Simulation summary

intermetallic FePt2In in #123 by r2SCAN+rVV10 (remark: not the ground state) -> density of electronic states g(E) within roughly 0.2 eV on either side of the Fermi level 0.663 states/eV per atom, Fermi velocity averaged over the Fermi surface 4.174 10⁵ m/s, DOS spin polarization near EF -60.33 %, largest atomic spin magnetic moment 3.368 Bohr magnetons
Cd8S2Te3Se3 in #1 by vdW-DF-C09 -> heat of formation -0.48 eV per atom
TlHGeF6 in #1 by PBEsol (remark: doubtful) -> directionally averaged hole effective mass (harmonic mean) 2.166 m₀
Mg2CdZn2S5 (magnesium cadmium zinc sulfide) in #119, +3% biaxial strain in the (001) plane by HSE06 -> calculated electronic band gap 3.24 eV
intermetallic MgCu5 in #65 by EAM (force field) (remark: doubtful: it relaxed to a cell whose proportions differ from the given one's by over 8%; without LO-TO splitting) -> highest optical phonon frequency at Γ 348 cm^-1
ordered BaSe0.8Te0.2 in #71 by TASK -> calculated electronic band gap 3.23 eV
intermetallic Zn4Ag3 in #139 by HSE06 -> density of electronic states g(E) within roughly 0.2 eV on either side of the Fermi level 0.221 states/eV per atom
TaPd2 in Immm, -2.25% uniaxial strain along [001] by PBEsol -> average volume per atom 15.1 Å³ per atom; vs experiment: unstrained TaPd2 (Immm): volume 15.36 Å³/atom (diffraction)